First-principles data

Within r2SCAN+D3(BJ), SnPtS4 (P-3m1) (+4.5% uniaxial strain along [1-100]) is found to have a cell length a of 3.712 Å, a unit cell dimension c of 10.88 Å, a density of 5.814 g/cc, an average nearest-neighbor distance ⟨dNN⟩ of 2.476 Å, a distance from platinum to the closest atom in its first coordination shell of 2.403 Å and a first-shell Pt bond distance (max.) of 2.441 Å.

CaInVF6 (P312) (-1.5% uniaxial strain along [0001]) was studied in DFT-r2SCAN, where its volume per atom equals 17.5 A^3/atom.

Within DFT-HSE06, GeNi2O4 (Fd-3m, No. 227) (under biaxial strain of -2% in the (001) plane) is found to have a volume per atom of 9.7 A^3/atom.

BHfSTi (P-3m1, No. 164) was studied in MACE-MPA-0 (machine-learned potential), where its Voigt–Reuss–Hill shear modulus equals 102.3 GPa, its VRH-averaged elastic modulus E equals 251.3 GPa, its C11 equals 276.6 GPa, its C12 equals 86.58 GPa, its C13 equals 91.66 GPa and its C33 equals 294.3 GPa.

Al2NP (P3m1, No. 156) was studied in DFT-r2SCAN, where its ΔHf equals -0.84 eV/atom.

AgPdZr4 (I422, No. 97) was studied in PET-OMAD-S (machine-learned potential) (remark: without LO-TO splitting), where its top zone-centre optical mode equals 257 cm^-1.

Within DFT-HSE06, fluorite CdF2 (uniaxial strain ∥ [111]: -0.75%) is found to have a calculated band gap of 5.15 eV. When unstrained CdF2 (Fm-3m) is measured, the band gap is 8.0 eV (approximate value).

Within HSEsol, C2Ga2NbZr3 (P3m1, No. 156) (in the Zr3NbAl2C2 lattice) is found to have a calculated band gap of 0.00 eV.

Within DFT-PBEsol, AuHfPd4 (F-43m, No. 216) is found to have a density of states N(E) averaged over approximately EF ± 0.2 eV of 0.413 states/eV per atom, a Voigt–Reuss–Hill shear modulus of 72.39 GPa, a VRH-averaged elastic modulus E of 193.3 GPa, a C11 of 271.8 GPa, a C12 of 156.7 GPa and a C44 of 84.36 GPa.

chalcopyrite CuInSe2 was studied in DFT-r2SCAN, where its volume per atom equals 24.6 A^3/atom. In the lab, it shows a volume of 24.30 Å³/atom (293 K, diffraction).

C2MoSi2Ti3 (Pmm2, No. 25) was studied in DFT-HSE06, where its density of states N(E) averaged over approximately EF ± 0.2 eV equals 0.340 states/eV per atom.

chalcopyrite AgGaSe2 (uniaxial strain ∥ [110]: +2.4%) was studied in PET-OMAD-S+D3(BJ) (machine-learned potential), where its min. optical phonon freq. at Γ (imag. as negative) equals 14.35 cm^-1.

Gd3O12Sc3Te (R3, No. 146) was studied in MACE-MPA-0 (machine-learned potential), where its volume per atom equals 13.1 A^3/atom.

GeTiV (I4/mmm, No. 139) was studied in DFT-HSE06, where its bulk elastic modulus equals 169 GPa.

D022 InPd3 (pressure: 7.5 GPa) was studied in WC, where its density of states N(E) averaged over approximately EF ± 0.2 eV equals 0.423 states/eV per atom and its ⟨vF⟩ equals 6.211 10⁵ m/s.

Within BEEF-vdW, S2TaTe2W (P3m1, No. 156) is found to have a volume per atom of 23.9 A^3/atom.

MnVZn (I4mm, No. 107) was studied in DFT-HSE06, where its calculated band gap equals 0.00 eV.

Within DFT-r2SCAN, Bi2CaHfO6 (R3, No. 146) (under biaxial strain of -3.6% in the (0001) plane, other dimensions fixed) is found to have a min. optical phonon freq. at Γ (imag. as negative) of 85.30 cm^-1.

C6NbTa2V3 (P4mm, No. 99) was studied in OFR2, where its density of states N(E) averaged over approximately EF ± 0.4 eV equals 0.481 states/eV per atom.

Within DFT-r2SCAN, AlCsGaRbS4 (C2, No. 5) is found to have a volume per atom of 30.2 A^3/atom.

Within DFT-PBEsol, Mg2MnY2Zn (I4mm, No. 107) is found to have a magnetic moment of 0.56 μB/atom.

Within DFT-HSE06, RuTi5 (Cmmm, No. 65) is found to have a density of states N(E) averaged over approximately EF ± 0.2 eV of 0.719 states/eV per atom.

Within HSE12, Ag2GeHgSe3Te (Cm, No. 8) is found to have a calculated band gap of 0.77 eV.

Within DFT-PBEsol, As4In4SeZn (R3m, No. 160) (remark: without LO-TO splitting) is found to have a top zone-centre optical mode of 243 cm^-1.